Computed values

Within r2SCAN, niobium gallium carbide MAX phase (#194) (ε_biax = +2.4% in the (112̄0) plane, all other strains zero) is found to have a wavenumber of the lowest-lying optical phonon at the Brillouin zone centre (negative if imaginary) of 73.78 cm-1.
Within DD-RSH-CAM, Cu1 Lu1 O2 (#194) (ε_biax = -1.5% in the (101̄0) plane, all other strains zero) is found to have a calculated band-gap energy of 5.0 eV.
Hg2STe (P-4m2) (+2% biaxial strain in the (001) plane) was studied in SOGGA11-X, where its calculated band-gap energy equals 1.4 eV.
Li3Sb (Fm-3m) (+3% biaxial strain in the (001) plane, other dimensions held) was studied in PBE0, where its calculated direct band gap equals 3.234 eV. When Li3Sb (Fm-3m) is measured, the smallest direct gap is 3.1 eV (film, optical).
In1 Sb3 Se2 Te4 (#160) was studied in r2SCAN+D3(BJ), where its crystal density equals 6.255 g/cm3, its ⟨dNN⟩ equals 2.951 Å, its a-axis length equals 4.191 Å, its unit cell dimension c equals 60.13 Å and its avg. NN distance at the In site (6 neighbors) equals 2.914 Å.
Within r2SCAN, Cd1 Ge1 In4 O8 (#160) is found to have a second-order elastic constant C13 of 88.05 GPa, a second-order elastic constant C33 of 110.3 GPa, a second-order elastic constant C44 of 17.75 GPa, a Poisson's ratio from the Hill-averaged bulk and shear moduli of 0.400, a polycrystalline longitudinal elastic wave velocity vl of 4.695 km s⁻¹ and a polycrystalline shear wave velocity of 1.918 km s⁻¹.
Cd2 Hg1 S4 Zn1 (#160) (uniaxial strain ∥ [11̄00]: +2%) was studied in PBEsol, where its average volume per atom equals 24 Å3/atom.
CdSnS2 (P63mc) was studied in PBE0, where its calculated band-gap energy equals 2.1 eV.
Al2 Ga1 La1 N4 (#25) was studied in PET-MAD-S 1.6 (machine-learned potential), where its enthalpy of formation equals -1.2 eV/atom.
Within r2SCAN+SOC, Ga1 Sc2 Ti1 (#123) (constrained to the Sc₂HfGa lattice) is found to have a density of states within about 0.2 eV of the Fermi energy of 0.982 states/eV per atom and an avg. Fermi velocity vF of 2.845 10⁵ m/s.
Within HSE06, Sn1 Zn1 (#187) is found to have an average volume per atom of 22 Å3/atom.
Al1 Cu1 La1 Zn2 (#44) was studied in r2SCAN, where its enthalpy of formation equals -0.4 eV/atom.
rock-salt germanium(II) sulfide (#225) was studied in HSE06, where its average volume per atom equals 19 Å3/atom. When GeS (Pnma) is measured, the volume is 20.54 Å³/atom (diffraction).
BeHgZn3S5 (R3m) was studied in SG4, where its electron effective mass m* equals 0.19 m_e.
Within TASK, Fr1 Lu1 S2 (#194) is found to have a hole effective mass (harmonic mean over directions) of 0.846 m_e.
Co1 Ir7 (#225) was studied in PET-OMat-S (machine-learned potential) (remark: without LO-TO splitting), where its highest optical phonon frequency at Γ equals 204 cm-1.
Cs1 La2 O4 Rb1 (#187) (ε_biax = +3% in the (0001) plane, all other strains zero) was studied in HSE06, where its calculated band-gap energy equals 4.4 eV.
Within SevenNet-l3i5 (machine-learned potential), Cu2 Ga1 Ti1 (#123) is found to have an enthalpy of formation of -0.2 eV/atom.
Cd1 Mg2 Se4 Zn1 (#8) was studied in PET-OMat-S (machine-learned potential), where its enthalpy of formation equals -0.9 eV/atom.
Within HSE06, Ga3 In3 P4 Sb2 (#8) is found to have a calculated band-gap energy of 0.7 eV.
N1 Zn1 Zr2 (#160) was studied in r2SCAN, where its crystal density equals 6.666 g/cm3, its ⟨dNN⟩ equals 2.429 Å, its a-axis length equals 3.268 Å, its unit cell dimension c equals 21.16 Å and its avg. NN distance at the Zn site (12 neighbors) equals 3.114 Å.
Br2 Cd1 Cl2 K2 (#139) was studied in SOGGA (remark: without LO-TO splitting), where its highest optical phonon frequency at Γ equals 259 cm-1.
Al4 B1 N1 P4 (#160) was studied in PBEsol+D3(BJ) (remark: doubtful: it includes the strain energy of another functional's geometry), where its enthalpy of formation equals -0.4 eV/atom.
Ba1 Se4 W1 (#141) (biaxially strained by +2% in the (001) plane) was studied in r2SCAN, where its perpendicular strain ε⊥ along the (001) normal equals -0.732 %.